{"compound": "Ti3Ga2N2", "space_group": "I4/mmm, #139", "method": "r2SCAN", "theoretical density [g/cc]": 5.96, "formation energy with respect to competing phases [meV atom⁻¹]": 266, "cohesive energy (E_coh) [eV atom⁻¹]": 5.26, "density of states at the Fermi level [per eV per atom]": 0.43}
{"compound": "La3CdP3Te", "space_group": "R3m, #160", "method": "r2SCAN", "theoretical band-gap energy [eV]": 0.39}
{"compound": "Lu3As5O12", "space_group": "P1, #1", "system": "point defect N_O", "method": "the study of a defect (r2SCAN, against HSE06's band edges, with one trapped carrier's self-interaction removed)", "ΔHf of the defect at EF = E_VBM + Eg/2 in its most favorable growth limit [eV]": 1.50}
{"compound": "(100) YSb3Se6 surface", "space_group": "P21/m, #11", "method": "r2SCAN+rVV10", "specific surface energy [J/m2]": 0.27}
{"compound": "PdCu2Be3", "space_group": "P-3m1, #164", "method": "r2SCAN+rVV10", "theoretical density [g/cc]": 7.14, "formation energy with respect to competing phases [meV atom⁻¹]": 22, "cohesive energy (E_coh) [eV atom⁻¹]": 4.30, "density of states at the Fermi level [per eV per atom]": 0.27}
{"compound": "Ba2Y2Sc6In4O3", "space_group": "I4/mmm, #139", "method": "r2SCAN", "surface energy of the most stable facet and termination [J/m2]": 0.24, "work function of the most stable termination of the lowest-energy surface [eV]": 1.68}
{"compound": "Na4Ag2VCl8", "space_group": "I4/mmm", "method": "r2SCAN+rVV10", "theoretical density [g/cc]": 3.20, "formation energy with respect to competing phases [meV atom⁻¹]": 19, "cohesive energy (E_coh) [eV atom⁻¹]": 3.42}
{"compound": "Mg4Zn4As2Te3Se2", "space_group": "R3m", "method": "r2SCAN+rVV10", "modulus of elasticity in shear [GPa]": 23, "Young's modulus (Y) [GPa]": 60}
{"compound": "Ba2La3As3S2", "space_group": "I4/mmm, #139", "method": "r2SCAN+rVV10, for its lowest face", "surface energy γ [J/m2]": 0.40, "ionisation energy (IE) for this crystal face [eV]": 2.46}
{"compound": "Mg10Mn3O16", "space_group": "C2/m, #12", "method": "r2SCAN+U", "E_f [eV atom⁻¹]": -2.71}
{"compound": "KCr3Ir2S8", "space_group": "C2/m, #12", "method": "HSE06", "theoretical band-gap energy [eV]": 0.92}
{"compound": "LuB", "space_group": "Cmcm, #63", "method": "r2SCAN", "surface energy weighted by Wulff facet area fractions [J/m2]": 1.36, "percentage of total facet area from the dominant form in the equilibrium morphology [%]": 35, "degree of flatness of the equilibrium particle shape": 1.69, "elongation ratio of the Wulff shape": 1.15, "Wulff crystal sphericity": 0.88, "formation energy of a 5 nm nanoparticle [eV atom⁻¹]": -0.276}
{"compound": "RuTaO4", "space_group": "Cmmm, #65", "method": "r2SCAN", "remark": "the magnetic order is undecided", "largest atom-resolved magnetic moment [μB]": 0.67, "volume magnetization μ0M [T]": 0.18, "magnitude of the spin polarization at the Fermi level [%]": 80, "energy gain of the FM state over the most stable alternative spin configuration [meV per magnetic atom]": 1}
{"compound": "NaAgAl2O4", "space_group": "P-3m1, #164", "method": "r2SCAN+rVV10", "modulus of elasticity in shear [GPa]": 70, "Young's modulus (Y) [GPa]": 184}
{"compound": "CsLiSn2", "space_group": "R-3m, #166", "method": "r2SCAN+rVV10", "E_f [eV atom⁻¹]": -0.35}
{"compound": "(21-31) Fe8Ga surface", "space_group": "R-3, #148", "method": "r2SCAN", "specific surface energy [J/m2]": 2.41}
{"compound": "Zr10Pb3B16", "space_group": "P-6m2, #187", "method": "r2SCAN", "theoretical density [g/cc]": 7.64, "formation energy with respect to competing phases [meV atom⁻¹]": 32, "cohesive energy (E_coh) [eV atom⁻¹]": 6.57, "density of states at the Fermi level [per eV per atom]": 0.21}
{"compound": "CoNiGa2", "space_group": "Fm-3m", "method": "r2SCAN", "magnetic moment [μB per atom]": 0.34}
{"compound": "KCuO2", "space_group": "Cmcm", "method": "r2SCAN", "V/N [Å3/atom]": 17.3, "observed": "volume 17.33 Å³/atom (diffraction)"}
{"compound": "ThHf2O6", "space_group": "Pbcn, #60", "method": "HSE06", "E_f [eV atom⁻¹]": -3.73}
{"compound": "CaMnO2", "space_group": "R-3m, #166", "method": "r2SCAN", "magnetic moment [μB per atom]": 0.00}
{"compound": "In2VO4(AsO4)", "space_group": "Pmc21, #26", "method": "r2SCAN", "V/N [Å3/atom]": 13.5}
{"compound": "Ba2AgP", "space_group": "Fm-3m, #225", "method": "r2SCAN+rVV10", "E_f [eV atom⁻¹]": -0.79}
{"compound": "WFeIr2", "space_group": "Cmcm, #63", "method": "r2SCAN", "theoretical band-gap energy [eV]": 0.00}
{"compound": "(0001) Ba9Pd6N2 surface", "space_group": "R-3, #148", "method": "r2SCAN", "ionization potential [eV]": 3.21}
{"compound": "Cs3Pb4CuF12", "space_group": "P2/m, #10", "method": "PBE0", "theoretical band-gap energy [eV]": 4.87}
{"compound": "(100) HfZrTi6N8 surface", "space_group": "Fm-3m, #225", "method": "r2SCAN", "specific surface energy [J/m2]": 1.48}
{"compound": "monoclinic FeAsO4", "method": "r2SCAN", "E_f [eV atom⁻¹]": -1.46, "observed": "formation enthalpy -899 kJ/mol (298.15 K, calorimetry)"}
{"compound": "CaMgBiI", "space_group": "P-3m1, #164", "system": "gap: HSE06, wavelength: 589, thickness: 500", "method": "r2SCAN+rVV10 with independent particles and HSE06's gap, at 589 nm", "sub-direct-gap refractive index n(589 nm)": 3.11, "optical birefringence at λ = 589 nm (provided ħω is below the direct bandgap)": 0.211}
{"compound": "AuInO2", "space_group": "P63/mmc, #194", "method": "r2SCAN", "magnetic moment [μB per atom]": 0.00}
{"compound": "CaPd2Ga2", "space_group": "P4/nmm, #129", "method": "r2SCAN", "magnetic moment [μB per atom]": 0.00}
{"compound": "Lu6Y4Te15", "space_group": "C2/m, #12", "method": "HSE06", "theoretical minimum direct energy gap [eV]": 1.77, "theoretical electronic band gap Eg with SOC included [eV]": 0.83}